Q: What does HSE give for orthorhombic strontium hafnate (Pnma) (structure from r2SCAN relaxation)?
A: The theoretical smallest valence-to-conduction band separation at the same k-point is 5.86 eV.
Experimentally, SrHfO3 (Pnma) has a band gap of 6.1 eV (film, spectroscopic ellipsometry).

Q: What does GGA-PBE give for BaAg2SnS4 (I222)?
A: The ΔE_f is -0.78 eV atom⁻¹.

Task: estimate the BEEF-vdW result for YbAgGe (P-62m).
Answer: spin magnetic moment μ_S on the ytterbium atom 0.00 μB
In the lab, it shows an ordered moment of 1.62 μB (for Yb, neutron diffraction).

Task: estimate the PBEsol, harmonic, on the crystal relaxed again in that result for xenotime terbium phosphate.
Answer: frequency of the highest optical mode at Γ with LO–TO splitting 1158 cm-1

Q: What does r2SCAN0 give for CeRu4Sb12 (Im-3)?
A: The ΔE_f is -0.57 eV atom⁻¹.

Task: estimate the MS2 result for cubic cobalt(II) oxide (Fm-3m) (remark: the mean of the levels into which its lower symmetry splits it).
Answer: zone-centre transverse optical phonon frequency 339 cm-1
Experiment gives it a zone-centre TO phonon of 349 cm⁻¹ (infrared).

Q: What does r2SCAN+rVV10 give for copper metaborate CuB2O4?
A: The theoretical band gap is 1.44 eV.
When CuB2O4 (I-42d) is measured, the band gap is 4.0 eV (tetragonal, single crystal, optical absorption).

Task: estimate the r2SCAN+rVV10 result for rock-salt SrS (Fm-3m).
Answer: unit-cell parameter a 6.017 Å
Experimentally, it has a = 6.02 Å (298 K).